Computed values

Task: estimate the r2SCAN meta-GGA result for Pd5Cu (space group Cmmm, No. 65) (+1.5% (001) biaxial strain).
Answer: mean density of states in a window of roughly ±0.2 eV centred on EF 1.258 states/eV per atom, energy difference ΔE with respect to the unstrained lattice 2.588 meV atom⁻¹ and ⟨σ∥⟩ (tension positive) 1.935 GPa

Q: What does r2SCAN meta-GGA give for YBiO2Se (space group Cmcm, No. 63)?
A: The volume per atom is 18.0 Å³/atom.

Q: What does vdW-DF-cx give for SrIrIn (space group Pnma, No. 62)?
A: The volume per atom is 23.2 Å³/atom.

Q: What does LAK give for MgHgGe2P4 (space group I-4, No. 82) ([001] axis strained uniaxially by +1.2%)?
A: The median photon energy of the optical transitions is 4.430 eV.

Q: What does r2SCAN meta-GGA give for LaCoZn3 (space group Pm-3m) (at 15 GPa)?
A: The volume per atom is 16.9 Å³/atom.

Task: estimate the OFR2 result for Cs2TeAt6 (space group I4/mmm).
Answer: CBM effective mass 0.22 mₑ

Task: estimate the HSE06 hybrid DFT result for Hf2Zr2CrN5 (space group Immm, No. 71) (spin polarisation off).
Answer: mean density of states in a window of roughly ±0.4 eV centred on EF 0.256 states/eV per atom

Task: estimate the HSE06 hybrid DFT result for Ba3V2O8 (space group C2/m, No. 12).
Answer: ⟨dNN⟩ (Ba site, 6-fold coordination) 2.808 Å

Q: What does PET-MAD-S 1.6 (machine-learned potential) give for BaNbP2 (space group R-3m, No. 166)?
A: The min. optical phonon freq. at Γ (imag. as negative) is 96.93 1/cm.

Q: What does HSE06 hybrid DFT give for SrCaNi4F12 (space group C2/m, No. 12)?
A: The volume per atom is 13.5 Å³/atom.

Q: What does PBEsol+DMFT give for Ba2CoZnO2S2 (space group P3m1, No. 156) (+3.6% equibiaxial strain in (0001), other strain components zero)?
A: The largest persistent d-electron local moment in the paramagnet is 2.850 μ_B and the instantaneous d-shell moment (maximum over sites) is 2.881 μ_B.

Q: What does r2SCAN meta-GGA give for NiAu6 (space group R-3m, No. 166) (remark: doubtful)?
A: The average nearest-neighbor distance is 2.718 Å, the unit cell dimension c is 19.57 Å and the mean first-shell distance at the Au site is 2.934 Å.

Task: estimate the r2SCAN meta-GGA result for NaTiHfTe4 (space group Cm, No. 8).
Answer: volume per atom 31.1 Å³/atom

Measurements on RbCaCO3F (P-62m) find a volume of 15.51 Å³/atom (293 K, diffraction).
Q: What does DFT (PBEsol) give for RbCaCO3F (space group P-6m2, No. 187)?
A: The volume per atom is 14.8 Å³/atom.

Q: What does r2SCAN meta-GGA give for DyInCu3Au (space group R3m, No. 160) (remark: doubtful)?
A: The mean density of states in a window of roughly ±0.2 eV centred on EF is 0.848 states/eV per atom.

Task: estimate the HSE06 hybrid DFT result for Cu8In2SnPbSb4 (space group Cmmm, No. 65) (with the lattice vectors of Au8In2SnPbSb4).
Answer: mean density of states in a window of roughly ±0.4 eV centred on EF 0.455 states/eV per atom

Q: What does DFT (PBEsol) give for MgPbSSe (space group P-6m2, No. 187) (+0.8% (0001) biaxial strain)?
A: The calculated smallest direct gap is 0.797 eV.

Q: What does r2SCAN meta-GGA give for BaSrZr2O6 (space group Imm2) (-2% uniaxial strain along [100])?
A: The energy difference ΔE with respect to the unstrained lattice is 4.461 meV atom⁻¹ and the axial stress under uniaxial loading (tensile positive) is -4.774 GPa.

Q: What does LDA (VWN) give for HfTa (space group Pm-3m, No. 221) (-0.75% (001) biaxial strain)?
A: The mean density of states in a window of roughly ±0.2 eV centred on EF is 1.804 states/eV per atom and the average electron speed at the Fermi level is 4.425 10⁵ m/s.

Q: What does HSE06+D3 give for C8H20Cu2I2N4S4 (space group P-1, No. 2) (+1.5% (010) biaxial strain)?
A: The calculated smallest direct gap is 3.316 eV.

Task: estimate the SevenNet-0 (machine-learned potential) result for CsCuF4 (space group P4/mmm, No. 123) (remark: without LO-TO splitting).
Answer: maximum zone-center phonon frequency (no LO-TO splitting) 506 1/cm

Task: estimate the HSE06 hybrid DFT result for Si4CSn2Ge (space group P1) (Cm order with 67% unlike pairs).
Answer: calculated band-gap energy 0.00 eV

Task: estimate the HSE06+BSE result for Mg2YSbO6 (space group R3, No. 146).
Answer: binding energy Eb of the lowest-energy direct exciton 0.742 eV, excitation energy of the lowest-lying bright excitonic state 4.988 eV and refractive index n at 589 nm with electron-hole interaction 1.961

Task: estimate the r²SCAN-L result for Ba6AlSbAs (space group P-6, No. 174) (remark: doubtful: it includes the strain energy of another functional's geometry).
Answer: E_f -0.72 eV/atom